First-principles data

MACE-MPA-0 (machine-learned potential) gives N5 Nb4 V1 [I4/mmm, #139] (+2% equibiaxial strain in (100)) an average volume per atom of 10.8 Å³ per atom. GGA-PBE gives Ca1 Mg1 Te4 [P21/c, #14] an average volume per atom of 33.0 Å³ per atom. PBE+D3(BJ) predicts that Cd1 Cl2 [R-3m, #166] has an average volume per atom of 25.0 Å³ per atom. Measurements on Cd1 Cl2 (R-3m) find a volume of 24.94 Å³/atom (diffraction). GGA-PBEsol gives Ag1 P2 [P21/c, #14] (+2% equibiaxial strain in (001)) a theoretical band gap Eg of 0.34 eV. GGA-PBEsol gives Al1 Ga1 Hg1 O4 [R3m, #160] (shear strain of +4.5% between the [11-20] and [0001] directions) (remark: doubtful: the cells may differ in a second way, such as a distortion that only some of them made, so their differences needn't come from the stated change) a theoretical smallest valence-to-conduction band gap at the same k-point of 0.884 eV. GGA-PBE predicts that Cu1 Ga1 Se1 Te1 [Cc, #9] (+1% equibiaxial strain in (100)) (remark: doubtful: the gap is so narrow that the bands may be crossed or inverted) has a theoretical band gap Eg of 0.07 eV. In the lab, Cu1 Ga1 Se1 Te1 (I-42d) shows a band gap of 1.5 eV (film, optical transmittance and reflectance). r²SCAN predicts that Al2 As5 B2 Ga1 [Imm2, #44] has a frequency of the lowest Γ-point optical mode (negative values denote imaginary frequencies) of 72.59 cm⁻¹. GGA-PBEsol predicts that TiWAl2 [Pmmm] (+4.5% shear strain between [001] and [010]) has a density of states within about 0.2 eV of the Fermi energy of 0.524 states/eV per atom, an average vF of 4.157 10⁵ m/s, a strain energy per atom of 11.51 meV per atom and a tangential stress of 5.333 GPa. PET-OMAD-S (machine-learned potential) predicts that Ta3Mo4 [C2/m] has a frequency of the lowest Γ-point optical mode (negative values denote imaginary frequencies) of 102.6 cm⁻¹. GGA-PBEsol gives CsCl-type RuTi an E_f of -0.75 eV per atom. In experiments on RuTi (Pm-3m), the formation enthalpy is -154 kJ/mol (by calorimetry). r²SCAN predicts that Li3Ag [Fm-3m] (+0.8% biaxial strain in the (001) plane) has a theoretical band gap Eg of 0.00 eV. PBE+D3(BJ) predicts that ordered Zn0.25Cd0.75Se [I-42m, #121] (uniaxial [110] strain of -2.4%) has an average lateral strain of 1.084 %. PET-OMat-S (machine-learned potential) gives As1 Nb3 P2 [Imm2, #44] (uniaxial [100] strain of +2%) an average volume per atom of 16.8 Å³ per atom. GGA-PBEsol predicts that Li6 N1 Sb1 [P-6m2, #187] has an average volume per atom of 14.3 Å³ per atom. PET-OMat-S (machine-learned potential) gives wurtzite CuI [P63mc] (+3% uniaxial strain along [0001]) an average volume per atom of 28.2 Å³ per atom. When unstrained CuI (P63mc) is measured, the volume is 28.51 Å³/atom (diffraction). GGA-PBE gives Al1 Ga1 O3 [R3, #146] (+1.5% equibiaxial strain in (0001)) a lattice strain Δd/d0 of the (0001) planes of -0.705 %. GGA-PBEsol predicts that Lu2 Ni12 P7 [P-6, #174] (+1.5% equibiaxial strain in (0001)) has a unit-cell parameter a of 9.048 Å, a cell length c of 3.552 Å, a volumetric mass density of 8.382 g/cc, a mean nearest-neighbor separation of 2.280 Å, a shortest Lu–neighbor distance in the first coordination shell of 2.814 Å and a longest Lu bond length in the first coordination shell of 3.220 Å. SevenNet-0 (machine-learned potential) predicts that Ga1 Li1 O6 Sn2 [R3, #146] has an E_f of -1.75 eV per atom. GGA-PBEsol gives Bi2 Mg1 O6 Ti1 [R-3, #148] an E_f of -2.16 eV per atom. GGA-PBEsol predicts that pyrargyrite Ag3SbS3 [R3c, #161] has an average volume per atom of 21.3 Å³ per atom. When it is measured, the volume is 21.94 Å³/atom (diffraction). GGA-PBEsol gives Ce1 La1 Sb2 Te2 [P4mm, #99] (uniaxially strained by -1.5% along [100], zero transverse strain) a mean nearest-neighbor separation of 3.130 Å, a shortest Ce–neighbor distance in the first coordination shell of 3.155 Å and a longest Ce bond length in the first coordination shell of 3.296 Å. DFT-LDA predicts that Y2Sc3AlN6 [C2/m] has an E_f of -2.07 eV per atom. GGA-PBEsol gives O2 Zr1 [Fm-3m, #225] (in the unit cell of CeO2) a single-crystal elastic constant C44 of 17.17 GPa and a Hill-averaged Poisson ratio of 0.277. As measured, unstrained O2 Zr1 (cubic, Fm-3m) has a C44 of 60 GPa (single crystal, Y2O3-stabilised, 4-20 wt% Y2O3) and a Poisson's ratio of 0.31 (298 K). r²SCAN gives WTiSi2 [Pmm2] (+2% biaxial strain in the (001) plane) (remark: doubtful) a strain energy per atom of 10.96 meV per atom.